First-principles data

compound & symmetry & system & method & average volume per atom [Å^3/atom] & expt. \\
\hline
cubic BP & - & under biaxial strain of -1% in the (110) plane & TM & 11 & unstrained BP (F-43m): volume = 11.68 Å³/atom (diffraction) \\
WCu2 & I4/mmm & - & HSEsol & 13 & - \\
HgSnZn2Te4 & I-4 & - & r2SCAN+rVV10+SOC & 33 & - \\
Ni4GeSi & P4mm & - & PET-OMat-S (machine-learned potential) & 12 & - \\
VW2MoSi8 & P4/mmm & - & DFT (LDA) & 13 & - \\
CdAl4As4S & R3m & - & AM05 & 23 & - \\
YScGa2N4 & P4/mmm & - & DFT-r2SCAN & 12 & - \\
MnCoPtNi & Pmmm & under biaxial strain of -1.5% in the (001) plane & DFT-PBEsol & 12 & - \\
ilmenite-type MgTiO3 & - & uniaxial strain ∥ [0001]: -4.5% & MS1 & 10 & unstrained MgTiO3 (R-3): volume = 10.26 Å³/atom (diffraction) \\
NaCaCdP & F-43m & - & SCAN+rVV10 & 23 & - \\
ScLiO2 & P63/mmc & - & rigid-ion Morse (force field) & 13 & - \\
HfTiCu & I4mm & - & DFT-r2SCAN & 17 & - \\
KZnSb & P4/nmm & - & DFT (LDA) & 26 & KZnSb (P63/mmc): volume = 31.24 Å³/atom (diffraction) \\
LaLuCo2Si2 & Imma & - & DFT-PBEsol & 18 & - \\
In3GaSe2S2 & R3m & under biaxial strain of -1% in the (0001) plane & r2SCAN+D3(BJ) & 26 & - \\
RhAuNi2Ge2 & P4mm & - & DFT-PBEsol & 14 & - \\
MgSnAsSb & R3m & - & DFT-PBEsol & 30 & - \\
Si3GeS4 & Cm & - & vdW-DF3-opt2 & 22 & - \\
MgTiCuZn & F-43m & under biaxial strain of +1% in the (110) plane & DFT (LDA) & 15 & - \\
C49 ZrSi2 & - & under biaxial strain of -3% in the (001) plane & PET-OMat-S (machine-learned potential) & 16 & unstrained ZrSi2 (Cmcm): volume = 16.79 Å³/atom (diffraction) \\
K2ThIBr5 & Cm & - & rVV10 & 40 & - \\
Co3PtN & Pm-3m & - & TPSS & 11 & - \\
Ga3Al2N2Sb3 & R3m & - & SevenNet-l3i5 (machine-learned potential) & 22 & - \\
V3TaN & Pm-3m & - & DFT (LDA) & 12 & - \\